DFT results

formula & space group & system & experiment & theory & result \\
\hline
Mg5Rh14B10 & Fmmm & - & - & r2SCAN & net magnetic moment μ 0.00 μB/atom \\
ZnGa & Cmcm & interstitial Ar atom & - & r2SCAN & partial atomic volume of a single added Ar atom 109.3 Å³; change in total cell magnetisation on addition of one argon atom 0.00 μ_B \\
HfFe$_{6}$Ge$_{4}$Si$_{2}$ & P6/mmm & - & - & r2SCAN & net magnetic moment μ 0.00 μB/atom \\
TiTa4B6 & Cmmm & (010) surface, slab: large & - & RPBE & H adsorption energy (RPBE) -0.994 eV \\
barium metatantalate & P$\bar{3}$1m & - & - & B3LYP & volume per atom 16.1 A^3/atom \\
BaSr$_{2}$(PO$_{4}$)$_{2}$ & R$\bar{3}$m & - & - & HSE06 & volume per atom 13.4 A^3/atom \\
SrGa$_{2}$B$_{2}$O$_{7}$ & Cmcm & - & volume = 11.67 Å³/atom (diffraction) & r2SCAN & volume per atom 11.7 A^3/atom \\
potassium metatitanate & Cmcm & - & - & HSE06 & volume per atom 16.0 A^3/atom \\